DFT results

compound & symmetry & case & functional & remark & volume [Å³/atom] & lab value \\
\hline
AuO2Sc2 & I4/mmm, no. 139 & - & MACE-MPA-0 (machine-learned potential) & doubtful: it relaxed to a cell whose proportions differ from the given one's by over 8% & 16 & - \\
Ag2CoInPd & P3m1, no. 156 & +1.6% biaxial strain parallel to (0001) & r²SCAN & - & 19 & - \\
YSc5N6 & P-3m1 & - & BEEF-vdW & - & 12 & - \\
orthorhombic lead chloride & - & under 8 GPa pressure & r²SCAN & - & 23 & PbCl2 (Pnma) at ambient pressure: volume 25.91 Å³/atom (diffraction) \\
AgCl6Fr2Mo & Fm-3m, no. 225 & - & r²SCANh & - & 29 & - \\
RuPtGa2 & Fm-3m & - & LDA & - & 14 & - \\
Pt2TeY2 & P-6m2, no. 187 & - & HSE06 & - & 26 & - \\
AlGaPdRu & Pmmm, no. 47 & - & PBEsol & - & 14 & - \\
ZnCd3Te3S & Cm & - & PET-MAD-S 1.6 (machine-learned potential) & - & 31 & - \\
BaClSe & Immm, no. 71 & - & r²SCAN & - & 34 & - \\
AlP2Y & P3m1, no. 156 & - & rSCAN & - & 26 & - \\
K3Cu3P2 & R-3m & - & PET-OMAD-S (machine-learned potential) & - & 22 & volume 23.53 Å³/atom (diffraction) \\